Computed values

When Be3Al2Si6O18 [P6/mcc] is calculated with optB88-vdW, the C33 is 268 GPa, the C44 is 60.5 GPa and the C66 is 83.9 GPa. Experiment gives it a C33 of 265 GPa (beryl, single crystal, 298 K, sea-green natural crystal), a C44 of 65.3 GPa (beryl, single crystal, 298 K) and a C66 of 97.25 GPa (beryl).
We ran RPBE on pyrochlore-type La2Zr2O7 and found that its C33 is 251 GPa, its C44 is 79.0 GPa and its C66 is 79.0 GPa.
When tetragonal WSi2 is calculated with OFR2, the C33 is 567 GPa, the C44 is 211 GPa and the C66 is 213 GPa. Measurements on WSi2 (I4/mmm) find a C33 of 552.3 GPa, a C44 of 211.6 GPa and a C66 of 217.5 GPa.
When BaMgF4 [Cmc21] is calculated with r²SCAN+D3, the C33 is 103 GPa, the C44 is 25.6 GPa and the C66 is 33.9 GPa.
When langbeinite-type Tl2Cd2(SO4)3 is calculated with vdW-DF-cx, the C33 is 63.8 GPa, the C44 is 19.6 GPa and the C66 is 19.6 GPa. Experiment gives it a C44 of 19.5 GPa (I (cubic), single crystal, Brillouin scattering).
When green phase BaYb2CuO5 is calculated with GGA-PBEsol, the C33 is 171 GPa, the C44 is 58.2 GPa and the C66 is 49.5 GPa.
When CeRhAs [Pnma] is calculated with AM05, the C33 is 230 GPa, the C44 is 53.5 GPa and the C66 is 48.1 GPa.
When wurtzite ZnS [P6_3mc] is calculated with r²SCANh, the C33 is 153 GPa, the C44 is 29.9 GPa and the C66 is 34.7 GPa. In experiments on it, the C33 is 140 GPa (single crystal, ultrasonic), the C44 is 28.6 GPa and the C66 is 32.4 GPa.